DFT results

Ti2Se3Te in No. 187; MS2 (remark: doubtful: it includes the strain energy of another functional's geometry); formation enthalpy -0.95 eV/atom
K2YRuO6 in No. 225; r2SCAN; formation enthalpy -1.98 eV/atom
BaSrAgGe in No. 160; r2SCAN; formation enthalpy -0.43 eV/atom
Ti2TaW3 in P3m1; optB88-vdW (remark: doubtful: it includes the strain energy of another functional's geometry); formation enthalpy -0.06 eV/atom
Mg3CuGa2Al3 in No. 189; r2SCAN; formation enthalpy -0.17 eV/atom
Cu2Ag2SnSb in P4mm; PBEsol; formation enthalpy 0.05 eV/atom
NbV2CN2 in No. 38; r2SCAN; formation enthalpy -0.92 eV/atom
La2Ni3Ge in No. 187; MS0; formation enthalpy -0.47 eV/atom
calcium peroxide (CaO2) in No. 63; TM; formation enthalpy -2.04 eV/atom; vs measured: CaO2 (CaC2 type, I4/mmm): formation enthalpy -157.5 kcal/mol, or -2.277 eV/atom (298 K)
MgTiGa2 in No. 123; PET-OMAD-S (machine-learned potential); formation enthalpy -0.35 eV/atom
ZrNi5 in Cmmm; PBEsol; formation enthalpy -0.27 eV/atom; vs measured: ZrNi5 (F-43m): formation enthalpy -209.9 kJ/mol (powder, calorimetry)
YZrZn6 in No. 187; LDA (remark: doubtful: it includes the strain energy of another functional's geometry); formation enthalpy -0.30 eV/atom
Mo2N in Pmmn; LDA; formation enthalpy -0.60 eV/atom; vs measured: Mo2N (phase not stated): formation enthalpy -19.5 kcal/mol (298 K)
Ti2SiSb3 in No. 115; AM05 (remark: doubtful: it includes the strain energy of another functional's geometry); formation enthalpy -0.45 eV/atom
ScAlN2 in No. 166; PET-OMAD-S (machine-learned potential); formation enthalpy -1.67 eV/atom
Rb2NbSeBrCl4 in I4mm; PBEsol; formation enthalpy -1.53 eV/atom